Simulation summary

Calculations on InAlO3 (R3c) with r2SCAN yield a mean atomic volume of 10.2 A^3/atom. Calculations on In$_2$GaAlAs$_3$P (Cm, monoclinic) (-1.2% equibiaxial strain in (001)) with PBEsol yield a mean atomic volume of 24.3 A^3/atom. Calculations on RuCuGa$_4$ (Pmmm, orthorhombic) (+1.5% equibiaxial strain in (001)) with LDA yield a mean atomic volume of 15.2 A^3/atom. With PET-OMat-S (machine-learned potential), we obtain for Ni$_3$Al$_2$ (P4/mmm, tetragonal) (+0.75% equibiaxial strain in (001)) a mean atomic volume of 11.8 A^3/atom. With PBE, we obtain for CrCoZnSi (F-43m) (at 6 GPa) a mean atomic volume of 11.8 A^3/atom. With r2SCAN, we obtain for CsRbPdBr$_5$Cl (Imm2, orthorhombic) a mean atomic volume of 32.7 A^3/atom. Calculations on WC-type TaN (+0.8% axial strain in the [1-100] direction) with vdW-DF yield a mean atomic volume of 11.3 A^3/atom. As measured, unstrained TaN (P-6m2) has a volume of 10.78 Å³/atom (diffraction). With MACE-MPA-0 (machine-learned potential), we obtain for SrPbZrSnO$_6$ (I-4, tetragonal) a mean atomic volume of 14.2 A^3/atom. With SevenNet-l3i5 (machine-learned potential), we obtain for HfGeSi2O8 (P2) a mean atomic volume of 10.6 A^3/atom. With PET-OMAD-S (machine-learned potential), we obtain for ScTe (Fm-3m, cubic) a mean atomic volume of 24.3 A^3/atom. Experiment gives ScTe (P63/mmc) a volume of 24.71 Å³/atom (293 K, diffraction). Calculations on 1T-HfS2 (P-3m1) (+1.6% biaxial strain in the (0001) plane) with LDA yield a mean atomic volume of 21.3 A^3/atom. Calculations on GaS (R-3m, rhombohedral) with LDA yield a mean atomic volume of 20.9 A^3/atom. When GaS (P63/mmc) is measured, the volume is 21.57 Å³/atom (diffraction). Calculations on Ta$_5$VC$_3$N$_3$ (Imm2, orthorhombic) with PBEsol yield a mean atomic volume of 11.4 A^3/atom. With Stillinger-Weber (force field), we obtain for HgZn7Se4S4 (Pm) (+2% biaxial strain in the (001) plane) a mean atomic volume of 22.6 A^3/atom. With PET-OMat-S (machine-learned potential), we obtain for NaBi$_2$ (Fd-3m, cubic) a mean atomic volume of 34.7 A^3/atom. Calculations on stannite Cu2HgSiTe4 (I-42m) (+0.75% uniaxial strain along [110]) with PBE yield a mean atomic volume of 29.1 A^3/atom.